Computed values

Q: What does vdW-DF-cx give for a neutral Nb-on-Ti antisite in Al9NbTi2 (space group C2/m, #12) (36-atom supercell, referenced to the pure elements) (remark: doubtful: it includes the strain energy of another functional's geometry)?
A: The E_f is 0.0 eV.

Q: What does r²SCAN give for a substitutional P impurity at the Si site (site 3 of 3) in Si3C (space group Imm2, #44) (on 1 of 24 sublattice sites)?
A: The energy of substitution is 1.0 eV.

Task: estimate the GGA-PBEsol result for the (010) surface of Ge3Si2C (space group Cm) (7.2 Å film).
Answer: CBM depth below vacuum 4.7 eV

Q: What does AM05 give for the (010) surface of NaLiGa8 (space group C2/m) (4.2 Å film)?
A: The vacuum work function is 3.5 eV.

Q: What does GGA-PBEsol give for dyscrasite (Ag3Sb) (space group Pmm2, #25)?
A: The unit cell dimension a is 3.247 Å, the length of lattice vector b is 4.664 Å and the cell length c is 4.984 Å.
Measurements on it find a = 2.979, b = 4.813, c = 5.215 Å (diffraction, on the paper's own axes).

Task: estimate the r²SCAN result for Ag2Mo3 (space group C2/m, #12).
Answer: D(E) averaged from about 0.2 eV below to about 0.2 eV above E_F 0.586 states/eV per atom

Task: estimate the HSE result for Bi2Mg2Ca (11-20) (space group P-3m1, #164) (7.2 Å thick film).
Answer: VBM depth below vacuum 4.5 eV

Q: What does MACE-MPA-0 (machine-learned potential) give for a substitutional Pt dopant in Os (space group P63/mmc, #194) (on 1 of 36 sublattice sites)?
A: The energy of substitution is 0.3 eV.

Q: What does revPBE+D3(BJ) give for a substitutional As impurity at the P site in Al3PSb2 (space group Cm, #8) (on 1 of 5 sublattice sites)?
A: The energy of substitution is 0.3 eV.

Q: What does GGA-PBE give for AuNi2Ir (space group Pmmm, #47) (remark: doubtful)?
A: The total magnetic moment per atom is 0.2 μB per atom.

Task: estimate the r²SCAN result for a substitutional Pb impurity at the Ga site in Al3GaO6 (space group R-3, #148) (on 1 of 4 sublattice sites).
Answer: net spin magnetic moment per cell 1 μB and maximum spin magnetic moment on a single atom 0.284 μB

Q: What does MACE-MPA-0 (machine-learned potential) give for a substitutional P impurity at the C site in Ti2C (space group C2/m, #12) (on 1 of 12 sublattice sites)?
A: The energy of substitution is 0.6 eV.